Task: estimate the EAM (force field) result for Fe8Co7Pt in P4/mmm.
Answer: volume 11.4 Å³/atom

Q: What does GGA-PBE give for rhombohedral AuC₂N₂Rb in No. 148 ((0001) plane strained biaxially by -0.8%)?
A: The volume is 27.0 Å³/atom.
In experiments on unstrained AuC2N2Rb (C2/c), the volume is 22.07 Å³/atom (diffraction).

Q: What does GGA-PBEsol give for orthorhombic PtSn₄ in No. 68 ((001) plane strained biaxially by -1.5%)?
A: The volume is 24.3 Å³/atom.
In the lab, unstrained PtSn4 (Ccce) shows a volume of 23.39 Å³/atom (diffraction).

Q: What does GGA-PBEsol give for GeSb2Se4 in R-3m (-1.5% biaxial strain in the (0001) plane)?
A: The volume is 23.3 Å³/atom.

Task: estimate the GGA-PBEsol result for tetragonal AuBiBr₆Cs₂ in No. 123 (at p = 2 GPa).
Answer: volume 33.5 Å³/atom

Task: estimate the PET-OMat-S+D3(BJ) (machine-learned potential) result for W2S3Te in Pmc21.
Answer: volume 19.5 Å³/atom

Task: estimate the EAM (force field) result for rhombohedral AlCu in No. 166 (remark: doubtful: it relaxed to a cell whose proportions differ from the given one's by over 8%).
Answer: volume 14.4 Å³/atom
In the lab, AlCu (C2/m) shows a volume of 14.03 Å³/atom (diffraction).

Task: estimate the GGA-PBE result for cubic AgRe in No. 221.
Answer: volume 15.9 Å³/atom

Q: What does MEAM (force field) give for ζ-C₃Nb₄ (-1% uniaxial deformation along [112̄0]) (remark: doubtful: the cells may differ in a second way, such as a distortion that only some of them made, so their differences needn't come from the stated change)?
A: The volume is 12.9 Å³/atom.

Q: What does GGA-PBEsol give for diamond cubic Si in Fd-3m?
A: The volume is 20.1 Å³/atom.
As measured, it has a volume of 20.02 Å³/atom (300 K, diffraction).

Q: What does rVV10 give for rhombohedral BiGeS₄Sb in No. 160?
A: The volume is 24.8 Å³/atom.

Q: What does GGA-PBEsol give for rhombohedral LuO₃Sc in No. 160 (+3% uniaxial deformation along [0001])?
A: The volume is 13.0 Å³/atom.

Task: estimate the rigid-ion Morse (force field) result for trigonal Ba₂O₉SnSrZr₂ in No. 156 (at p = 12 GPa).
Answer: volume 13.5 Å³/atom

Task: estimate the GGA-PBEsol result for CdCu3O4 in Pm (at 15 GPa).
Answer: volume 9.9 Å³/atom

Q: What does PET-OMAD-S (machine-learned potential) give for rhombohedral AsB₅Sb₄ in No. 160?
A: The volume is 17.0 Å³/atom.

Q: What does CHGNet 0.3.0 (machine-learned potential) give for orthorhombic Co₂O₃Sr in No. 65 ((010) plane strained biaxially by -0.8%) (remark: doubtful: it relaxed to a cell whose proportions differ from the given one's by over 8%)?
A: The volume is 13.7 Å³/atom.